Simulation summary

Ba3BiAs3 in #198
functional: r2SCAN+rVV10
density: 5.86 g/cc
E_hull (compound itself excluded from the hull): 21 meV per atom
crystal binding energy relative to isolated atoms: 3.77 eV/atom

Ti2P3(0001) surface in #166
functional: r²SCAN
vacuum work function: 5.77 eV

dimagnesium titanate (Mg2TiO4) in #91
functional: r2SCAN+U
bulk elastic modulus: 160 GPa
measured: Mg2TiO4 (cubic inverse spinel, Fd-3m): bulk modulus 166 GPa (powder, 300 K, high-pressure XRD)

Ba8Ru7O24 in #156
functional: r²SCAN
bulk elastic modulus: 122 GPa

AsSe2 in #5
functional: r²SCAN
high-frequency dielectric constant ε∞ (r2SCAN): 10.09

ordered Sn0.5Si0.5O2 in #141
functional: r²SCAN
modulus of rigidity: 98 GPa
E-modulus: 256 GPa

Ba2Bi2O5 in #147
functional: r2SCAN+rVV10
density: 5.27 g/cc
E_hull (compound itself excluded from the hull): 120 meV per atom
crystal binding energy relative to isolated atoms: 4.68 eV/atom

WPd2Ag in #194
functional: r²SCAN
magnetization M: 0.00 μB per atom